| compound | symmetry | system | experimental value | method | volume [A^3/atom] |
|---|---|---|---|---|---|
| orthorhombic PtAu2Ni4 | Cmmm | - | - | MACE-MPA-0 (machine-learned potential) | 14.1 |
| cubic Mg2Sc6O | Fm-3m | -4.5% biaxial strain in the (110) plane | - | HSE12s | 19.7 |
| hexagonal Os2B3 | P63/mmc | - | - | DFT-PBEsol | 9.5 |
| tetragonal LiZn2AlSe4 | I-4 | - | - | sX-LDA | 22.0 |
| tetragonal Fe3CoAl4 | P4/mmm | at 8 GPa | - | EAM (force field) | 12.6 |
| LuScCu2O2Se2 | P4mm | -4.5% uniaxial strain along [110] | - | SevenNet-0+D3(BJ) (machine-learned potential) | 14.5 |
| rhombohedral CsScSSe | R3m | - | - | SCAN+rVV10 | 27.2 |
| rhombohedral La2GeI2 | R-3m | at 4 GPa | La2GeI2 (R-3m) at ambient pressure: volume 37.51 Å³/atom (diffraction) | DFT (LDA) | 32.0 |
| TaPtSe3Te | Cm | - | - | r2SCAN+D3(BJ) | 23.5 |
| NiCu5 | Cmmm | at 10 GPa | - | PET-OMAD-S (machine-learned potential) | 10.5 |
| RhSn2 | Pnma | - | RhSn2 (I4/mcm): volume 19.25 Å³/atom (diffraction) | DFT-r2SCAN | 20.2 |
| Au5Zn | P-62m | - | - | DFT-PBEsol | 16.8 |
| trigonal ordered HgSe0.375Te0.625 | P3m1 | - | - | DFT-r2SCAN | 33.4 |
| Ru2IrCo3Ni2 | Pmmm | -0.75% biaxial strain in the (001) plane | - | DFT-PBEsol | 11.5 |
| MnCo2Ge | Fm-3m | -0.8% biaxial strain in the (001) plane | - | BLYP | 12.3 |
| cubic Cs2NaAgF6 | Fm-3m | - | - | DFT-PBEsol | 17.2 |